Calculations on tetragonal HfTiRuZn (I4/mmm, #139) with DFT (PBEsol) yield a volume of 15.8 Å³ per atom.

With DFT (PBEsol), we obtain for hexagonal InAlO3 (P63/mmc, #194) a shear modulus (Hill average) of 91.25 GPa, a Young's modulus (Hill average) of 237.1 GPa, an elastic constant C11 of 298.6 GPa, an elastic constant C12 of 151.7 GPa and an elastic constant C13 of 138.7 GPa.

Calculations on trigonal ordered W0.75Mo0.25S0.75Se1.25 (P3m1, #156) (-1% biaxial strain in the (0001) plane) with PET-OMAD-S+D3(BJ) (machine-learned potential) yield an energy relative to the unstrained cell of 3.152 meV/atom and a mean in-plane stress, positive in tension of -2.870 GPa.

Calculations on Hf6MoWCo4 (I4/mmm) with BEEF-vdW yield a lowest optical phonon at the zone centre (negative if imaginary) of 57.53 cm⁻¹.

Calculations on cubic Rh4Sn3Pb5 (P-43m, #215) with HSEsol+SOC yield a calculated band gap of 0.00 eV.

With DFT (PBEsol), we obtain for orthorhombic Sc6Pd3LiAg2 (Immm, #71) a calculated band gap of 0.00 eV.

Calculations on orthorhombic KNa2H3 (Immm, #71) with DFT (r2SCAN) yield a calculated band gap of 3.51 eV.

Calculations on monoclinic ordered In0.5Ga0.25Al0.25P0.75As0.25 (Cm, #8) with hybrid DFT (HSE06) yield a calculated smallest direct gap of 1.764 eV.

Calculations on hexagonal Sc2ZnC (P63/mmc, #194) with DFT-LDA yield a density of states within about 0.2 eV of the Fermi level of 0.977 states/eV per atom.

Calculations on hexagonal Ca3NBi (P63/mmc, #194) with r2SCAN+rVV10 yield a volume of 24.5 Å³ per atom. Experiment gives Ca3NBi (Pm-3m) a volume of 23.36 Å³/atom (diffraction).

With rev-vdW-DF2, we obtain for monoclinic ordered FrKBr1.5Cl0.5 (Pm, #6) (remark: doubtful: it includes the strain energy of another functional's geometry) an energy of mixing from FrKCl2 and FrKBr2 in the R-3m structure of 3.253 meV/atom.

Calculations on In4N3As (Pm) (on the lattice of In4N3P) with hybrid DFT (HSE06) yield a density of states within about 0.2 eV of the Fermi level of 0.055 states/eV per atom.

With DFT (r2SCAN), we obtain for Na3LiSr2O4 (Cm) a static permittivity of 11.6.

With DFT-LDA, we obtain for monoclinic SrGeSe2 (Cm, #8) an energy of formation of -1.13 eV per atom.

With DFT (PBEsol), we obtain for monoclinic Li2ZnSnSTe3 (Cm, #8) a lowest optical phonon at the zone centre (negative if imaginary) of 47.44 cm⁻¹.

Calculations on orthorhombic WAlS4 (Cmmm, #65) (+1.8% shear strain between [100] and [001]) with hybrid DFT (HSE06) yield a lowest optical phonon at the zone centre (negative if imaginary) of -225.8 cm⁻¹.

Calculations on Zn4SeTe3 (R3m) with PET-OMAD-S (machine-learned potential) yield a bulk modulus of 51 GPa.

Calculations on tetragonal GaAlNSb (P-4m2, #115) with DFT-LDA yield an energy of formation of -0.25 eV per atom.

Calculations on ZnPtSb (F-43m) with PET-MAD-S 1.6 (machine-learned potential) yield a volume of 19.7 Å³ per atom.

Calculations on tetragonal Rh2PtIn (I4/mmm, #139) with DFT (PBEsol) (remark: doubtful) yield a Drude plasma energy (along c) of 3.461 eV.

With DFT (r2SCAN), we obtain for tetragonal ordered Mg0.4Cd0.6Te (I-4m2, #119) (+1.6% uniaxial strain along [100]) (remark: without LO-TO splitting) a top optical phonon of 274 cm⁻¹.

With DFT (r2SCAN), we obtain for hexagonal RbIn2TlSe4 (P-6m2, #187) (-2% biaxial strain in the (10-10) plane) a static permittivity of 18.2.

Calculations on tetragonal TaMo7 (P4/mmm, #123) with SevenNet-0 (machine-learned potential) yield an energy of formation of -0.09 eV per atom.

Calculations on cubic KLiSO4 (F-43m, #216) with MACE-MPA-0 (machine-learned potential) yield a bulk modulus of 45 GPa.